Calculated properties

Formula & Space group & Case & experimental value & Method & Remark & Result \\
\hline
triclinic Mg7CoGe6O21 & P1 & far configuration & - & DFT-HSE06 & doubtful & calculated width of the largest electronic gap close to E_F 2.852 eV \\
orthorhombic Cd3ZnSe2Te2 & Pmm2 & - & - & DFT-HSE06 & - & calculated width of the largest electronic gap close to E_F 1.344 eV; calculated energy gap between occupied and unoccupied states 1.344 eV \\
tetragonal magnesium selenide & P4_2/mnm & - & MgSe (zinc blende, F-43m): band gap 4.05 eV (300 K) & optB88-vdW & - & calculated width of the largest electronic gap close to E_F 2.580 eV; calculated energy gap between occupied and unoccupied states 2.580 eV \\
monoclinic Rb2Li2ThO4 & C2/m & substitutional N impurity at the O site (NO) (4-fold site), site fraction 1/16 & - & DD-RSH-CAM & doubtful & calculated width of the largest electronic gap close to E_F 4.743 eV \\
hexagonal YGaO3 & P6_3cm & substitutional Cd impurity at the Y site (CdY) (site 1 of 2), site fraction 1/6 & - & DD-PBE0 & - & calculated width of the largest electronic gap close to E_F 3.780 eV; net spin magnetic moment per cell 1 μ_B; maximum spin magnetic moment on a single atom 0.138 μ_B \\
α-silver gallate & - & substitutional Fe impurity at the Ga site (FeGa), site fraction 1/13 & undoped AgGaO2 (α, delafossite, R-3m): band gap 2.38 eV & evGW@r²SCAN & - & calculated width of the largest electronic gap close to E_F 2.541 eV; calculated energy gap between occupied and unoccupied states 2.541 eV \\
hexagonal Ba7F12Cl2 & P-6 & neutral F monovacancy (VF) (next to 4 Ba and 5 F), 42 atoms/cell & - & DFT-PBEsol & - & calculated width of the largest electronic gap close to E_F 4.828 eV; calculated energy gap between occupied and unoccupied states 0.573 eV \\
tetragonal MgZn3S4 & I-42m & - & Zn0.75Mg0.25S (alloy, P63mc): band gap 3.95 eV (film, 300 K, optical transmission) & HSEsol & - & calculated width of the largest electronic gap close to E_F 3.472 eV; calculated energy gap between occupied and unoccupied states 3.472 eV \\
ScAl2N3 & P-6m2 & - & - & DFT-PBEsol & - & calculated width of the largest electronic gap close to E_F 2.314 eV; calculated energy gap between occupied and unoccupied states 2.314 eV \\
rhombohedral Sn2Ge2STe3 & R3m & - & - & DFT-PBEsol & - & calculated width of the largest electronic gap close to E_F 0.285 eV; calculated energy gap between occupied and unoccupied states 0.285 eV \\
trigonal Ba3SSe2 & P-3m1 & substitutional N impurity at the S site (NS), site fraction 1/4 & - & DFT-PBEsol & doubtful & calculated width of the largest electronic gap close to E_F 0.834 eV \\
orthorhombic LaCuHf2N4 & Cmcm & substitutional P impurity at the N site (PN) (next to 4 Hf), site fraction 1/16 & - & DFT-HSE06 & - & calculated width of the largest electronic gap close to E_F 1.016 eV; calculated energy gap between occupied and unoccupied states 1.016 eV \\
ScIn2CrS6 & R3 & neutral Li interstitial, 40-atom cell & - & DFT-HSE06 & - & calculated width of the largest electronic gap close to E_F 2.010 eV; calculated energy gap between occupied and unoccupied states 0.000 eV; net spin magnetic moment per cell 13 μ_B; maximum spin magnetic moment on a single atom 3.212 μ_B \\
monoclinic Cd3Zn4O7 & Cm & - & - & MS1 & - & calculated width of the largest electronic gap close to E_F 0.321 eV; calculated energy gap between occupied and unoccupied states 0.321 eV \\
monoclinic CsAuTeSe2 & C2/c & - & - & DFT-HSE06 & - & calculated width of the largest electronic gap close to E_F 1.819 eV; calculated energy gap between occupied and unoccupied states 1.819 eV \\
triclinic GeSbF5 & P1 & - & - & HSE06+D3(BJ) & - & calculated width of the largest electronic gap close to E_F 5.573 eV; calculated energy gap between occupied and unoccupied states 5.573 eV \\
trigonal Ga3AlTeSe3 & P3m1 & - & - & HSE06+D3(BJ) & - & calculated width of the largest electronic gap close to E_F 1.401 eV; calculated energy gap between occupied and unoccupied states 1.401 eV \\
monoclinic AsNbO4 & P2_1 & substitutional Ge impurity at the As site (GeAs), site fraction 1/4 & - & DFT-HSE06 & - & calculated width of the largest electronic gap close to E_F 2.269 eV; calculated energy gap between occupied and unoccupied states 2.269 eV; net spin magnetic moment per cell 1 μ_B; maximum spin magnetic moment on a single atom 0.151 μ_B \\
trigonal CdZn2STe2 & P3m1 & - & - & DFT-HSE06 & - & calculated width of the largest electronic gap close to E_F 1.601 eV; calculated energy gap between occupied and unoccupied states 1.601 eV \\
Mg2SiTe4 & I-42m & Bi substituting for Si, 1 in 8 & - & DFT-HSE06 & - & calculated width of the largest electronic gap close to E_F 1.302 eV; calculated energy gap between occupied and unoccupied states 0.610 eV; net spin magnetic moment per cell 1 μ_B; maximum spin magnetic moment on a single atom 0.159 μ_B \\
stannite-type CZGeS & - & substitutional Ti impurity at the Zn site (TiZn), site fraction 1/5 & undoped Cu2ZnGeS4 (stannite, I-42m): band gap 2.25 eV (300 K, direct) & DFT (LDA) & - & calculated width of the largest electronic gap close to E_F 0.423 eV; calculated energy gap between occupied and unoccupied states 0.133 eV \\
Y2H2BrI3 & P3m1 & - & - & HSE06+D3(BJ) & - & calculated width of the largest electronic gap close to E_F 3.823 eV; calculated energy gap between occupied and unoccupied states 3.823 eV \\
orthorhombic CaPbSn2O6 & Amm2 & neutral Pb on the Sn site (PbSn), 30 atoms/cell & - & DFT (LDA) & - & calculated width of the largest electronic gap close to E_F 1.324 eV; calculated energy gap between occupied and unoccupied states 1.324 eV \\
trigonal BaFeO6I & P312 & neutral I interstitial (I_i), 27 atoms/cell & - & DFT-HSE06 & not the ground state & calculated width of the largest electronic gap close to E_F 1.616 eV; calculated energy gap between occupied and unoccupied states 0.721 eV; net spin magnetic moment per cell 14 μ_B; maximum spin magnetic moment on a single atom 4.095 μ_B \\
CdZn2Se3 & P3m1 & - & - & DFT (LDA) & - & calculated width of the largest electronic gap close to E_F 0.583 eV; calculated energy gap between occupied and unoccupied states 0.583 eV \\
Ga3AlP3Sb & Pmm2 & neutral P-on-Sb antisite, 32-atom cell & - & HSEsol+SOC & - & calculated width of the largest electronic gap close to E_F 1.310 eV; calculated energy gap between occupied and unoccupied states 1.310 eV \\
triclinic Cu4Zn2Sn2CSe7 & P1 & closely spaced dopants & - & DFT-HSE06 & - & calculated width of the largest electronic gap close to E_F 0.251 eV; calculated energy gap between occupied and unoccupied states 0.000 eV \\
Ga8P7As & R3 & - & - & DFT-r2SCAN & - & calculated width of the largest electronic gap close to E_F 0.389 eV; calculated energy gap between occupied and unoccupied states 0.389 eV \\
tetragonal Rb3NiF7 & P4/mbm & neutral Rb interstitial (Rb_i), 44 atoms/cell & - & HSE12s & doubtful & calculated width of the largest electronic gap close to E_F 1.253 eV \\
tetragonal cuprous aluminum tetrabromide & P-42c & substitutional Sn impurity at the Al site (SnAl), site fraction 1/4 & undoped CuAlBr4 (P-42c): optical gap 4.39 eV (powder, diffuse reflectance onset) & DFT-r2SCAN & - & calculated width of the largest electronic gap close to E_F 2.236 eV; calculated energy gap between occupied and unoccupied states 0.000 eV \\
AgAlGeO4 & I-4 & - & - & DFT-r2SCAN & - & calculated width of the largest electronic gap close to E_F 2.167 eV; calculated energy gap between occupied and unoccupied states 2.167 eV \\
monoclinic GeBi4S7 & Cm & substitutional Sb impurity at the Bi site (SbBi) (site 2 of 4), site fraction 1/12 & - & rVV10 & - & calculated width of the largest electronic gap close to E_F 0.785 eV; calculated energy gap between occupied and unoccupied states 0.785 eV \\